First-principles data

Calculations on TiVSn2O8 (space group Immm) with MS-B86bl yield a magnetic moment per atom of 0.08 μB per atom.

With optB86b-vdW+SOC, we obtain for AlCoIrZr (space group F4̄3m) a magnetic moment per atom of 0.25 μB per atom.

With HSE06, we obtain for Heusler Co₂MnSi a magnetic moment per atom of 1.26 μB per atom. In the lab, Co2MnSi (Fm-3m) shows a saturation moment per atom of 1.248 μB (L2_1 full Heusler, 100 K, SQUID magnetometry).

Calculations on CuIr₂Ru (space group Fm3̄m) with MS-B86bl yield a magnetic moment per atom of 0.61 μB per atom.

Calculations on IrMn₃ (space group Pm3̄m) with r2SCAN (remark: doubtful) yield a magnetic moment per atom of 2.27 μB per atom.

With LDA, we obtain for Ba₂BiO₆Os (space group R3̄) (-0.75% uniaxial strain parallel to [11̄00]) (remark: not the ground state) a magnetic moment per atom of 0.30 μB per atom.

With PBEsol, we obtain for MnCo2Sn3 (space group Cmmm) a magnetic moment per atom of 0.53 μB per atom.

With AM05, we obtain for AuCMnSc₂ (space group P4/mmm) (at a pressure of 6 GPa) (remark: not the ground state) a magnetic moment per atom of 0.40 μB per atom.